Simulation summary

Within DFT-PBE, I substituting for S (site 3 of 4) in a sheet of Mo3S4Se2 (1 in 12) is found to have a unit-cell parameter a of 3.246 Å, a b-axis lattice constant of 16.89 Å, a thickness between the outermost atoms of 3.714 Å, an average nearest-neighbor distance at the 3-coordinate dopant site of 2.876 Å and a relative variation of the area per atom of 1.261 %. Within DFT-PBEsol, zinc tantalum oxide (Zn3Ta2O8) (C2/c, #15) is found to have a unit-cell parameter a of 8.865 Å, a b-axis lattice constant of 8.425 Å and a unit-cell edge length c of 9.510 Å. As measured, it has a = 9.499, b = 8.411, c = 8.881 Å (single crystal, single-crystal X-ray diffraction, on the paper's own axes). Within DFT-PBE, Ni substituting for Rh in Rh2S3 (R-3c) (1 in 12) is found to have a unit-cell parameter a of 5.991 Å, a unit-cell edge length c of 15.85 Å, an average nearest-neighbor distance at the 6-coordinate dopant site of 2.342 Å and a change in average atomic volume of -0.567 %. Within DFT-r2SCAN, Zn substituting for Al in SrAl2Si2 (P-3m1) (1 in 12) is found to have a unit-cell parameter a of 4.179 Å, a unit-cell edge length c of 7.461 Å, an average nearest-neighbor distance at the 4-coordinate dopant site of 2.547 Å and a change in average atomic volume of -0.156 %. Within DFT-PBE, B2 ruthenium monosilicide is found to have a unit-cell parameter a of 2.936 Å. Measurements on RuSi (Pm-3m) find a = 2.9 Å (α, CsCl type). Sb substituting for Si (SbSi) in magnesium silicon nitride (MgSiN2) (P3m1, #156) (substituted fraction x = 1/9) was studied in DFT-PBEsol, where its unit-cell parameter a equals 3.142 Å, its unit-cell edge length c equals 5.275 Å, its mean dopant–nearest-neighbour distance equals 1.926 Å and its change in average atomic volume equals 3.755 %. S substituting for Sb (SSb) (site 2 of 2) in Ga3AsSb2 (P3m1, #156) (substituted fraction x = 1/8) was studied in DFT-PBEsol, where its unit-cell parameter a equals 4.202 Å, its unit-cell edge length c equals 10.26 Å, its average nearest-neighbor distance at the 4-coordinate dopant site equals 2.494 Å and its change in average atomic volume equals -1.650 %. Within DFT-PBE, the Mo-Al compound MoAl2 (P4/mmm, #123) is found to have a unit-cell parameter a of 4.567 Å and a unit-cell edge length c of 2.759 Å. Within DFT-PBE, Mn substituting for Ga (MnGa) in gallium nitride (GaN) (P6_3mc, #186) (doped at 1 in 18, biaxially strained by +4.5% in the (0001) plane) is found to have a unit-cell parameter a of 3.364 Å, a unit-cell edge length c of 5.115 Å, an average nearest-neighbor distance at the 4-coordinate dopant site of 2.030 Å and a change in average atomic volume of -0.593 %. Within DFT-r2SCAN, Sn substituting for Sb (SnSb) in orthorhombic zinc monoantimonide (Pbca, #61) (substituted fraction x = 1/16) is found to have a unit-cell parameter a of 6.211 Å, a b-axis lattice constant of 7.755 Å, a unit-cell edge length c of 8.111 Å, an average nearest-neighbor distance at the 5-coordinate dopant site of 2.726 Å and a change in average atomic volume of -0.123 %. the La-Pt-Au-Al compound La2PtAuAl6 (Cm, #8) was studied in DFT-PBEsol, where its unit-cell parameter a equals 11.60 Å, its b-axis lattice constant equals 4.336 Å, its unit-cell edge length c equals 8.683 Å, its mass density equals 6.823 g/cm3, its mean NN distance equals 2.622 Å and its conventional unit cell angle β equals 112.0 degrees. InBP2 (R3m, #160) was studied in DFT-PBE, where its unit-cell parameter a equals 3.683 Å and its unit-cell edge length c equals 18.93 Å.